Calculations on the (11-20) surface of Rb2LiRhH6 (P-3m1) (8.9 Å film) with HSE06 yield a computed energy gap of 3.51 eV.
Calculations on tetragonal Na2CdSiSe4(100) (I-4) (10.0 Å thin film) with HSE06 yield a computed energy gap of 2.94 eV.
Calculations on monoclinic Ti2IrO5(001) (C2/m) (9.7 Å thin film) with HSE06 yield a computed energy gap of 1.88 eV.
With HSE06, we obtain for a sheet of CoTeBr (Pmmn) (2 layers) a computed energy gap of 0.00 eV.
With LDA, we obtain for orthorhombic CaRhSn2 (Cmcm) a computed energy gap of 0.00 eV.
With r2SCAN+SOC, we obtain for the (111) surface of Y6Al2C (Fm-3m) (16.6 Å film) a computed energy gap of 0.00 eV.
With HSE06, we obtain for cubic RuCuAl2(110) (Fm-3m) (6.3 Å thin film) a computed energy gap of 0.00 eV.
With r2SCAN, we obtain for triclinic Ta2Ag (P-1) a computed energy gap of 0.00 eV.
Calculations on a (100)-cut slab of LuFe4Ge2 (approximately 10 Å thick, with Sn on the outermost Ge sites) with HSE06 yield a computed energy gap of 0.00 eV.
Calculations on a 2D sheet of monoclinic AsP (C2/m) (2 monolayers) with HSE06+D3(BJ) yield a computed energy gap of 1.55 eV. In the lab, bulk AsP (alloy, Cmce) shows a band gap of 0.23 eV (FTIR absorption).
With HSE12s, we obtain for monoclinic Sr2AgAl (P21/m) a computed energy gap of 0.00 eV.
Calculations on rhombohedral Ti2GaC(11-20) (R-3m) (9.1 Å thin film) with PBEsol yield a computed energy gap of 0.00 eV.
Calculations on triclinic AuGaTe3(010) (P-1) (12.8 Å thin film) with HISS yield a computed energy gap of 0.48 eV.
Calculations on the (10-10) surface of Mg6Ir2Ag (P-3m1) (7.9 Å film) with HSE06 yield a computed energy gap of 0.00 eV.
With SCAN+rVV10, we obtain for monoclinic La3NTeSe(010) (P21/m) (4.2 Å thin film) a computed energy gap of 0.00 eV.
With HSE12s+SOC, we obtain for rhombohedral PbSnO3(11-20) (R-3) (8.2 Å thin film) a computed energy gap of 3.90 eV. As measured, bulk PbSnO3 (Fd-3m) has a band gap of 2.8 eV (powder, UV-vis diffuse reflectance).
Calculations on orthorhombic Mg5MnPt6(001) (Immm) (18.7 Å thin film) with r2SCAN yield a computed energy gap of 0.00 eV.
With HSE06, we obtain for tetragonal ordered CdSe0.6Te0.4(100) (I-4m2) (8.8 Å thin film) a computed energy gap of 2.00 eV. As measured, CdSe0.6Te0.4 (hexagonal, P63mc) has a band gap of 1.55 eV (film, optical absorption).
With HSE06+D3, we obtain for a 2D sheet of monoclinic Sb2SeTe2 (P21/m) (2 monolayers) a computed energy gap of 0.79 eV. Measurements on bulk Sb2SeTe2 (alloy, R-3m) find a band gap of 0.38 eV (4.2 K, infrared transmission).
With HISS, we obtain for tetragonal Mo4Cr(110) (I4/m) (4.9 Å thin film) a computed energy gap of 0.00 eV.
Calculations on a (001)-cut slab of ZrTiSn (thickness ≈ 8 Å, indices referred to the ordered cell, Ga substituted for the outermost Sn) with HSE12 yield a computed energy gap of 0.00 eV.
Calculations on orthorhombic K2TaNbO6 (Imm2) with optB88-vdW yield a computed energy gap of 1.87 eV. When KTa0.5Nb0.5O3 (alloy) is measured, the band gap is 3.6 eV.
With r2SCAN+SOC, we obtain for the (001) surface of LaRhGe (C2/m) (10.4 Å film) a computed energy gap of 0.00 eV.
Calculations on orthorhombic Bi2SeO6(110) (Ccce) (10.7 Å thin film) with HSE06 yield a computed energy gap of 4.11 eV.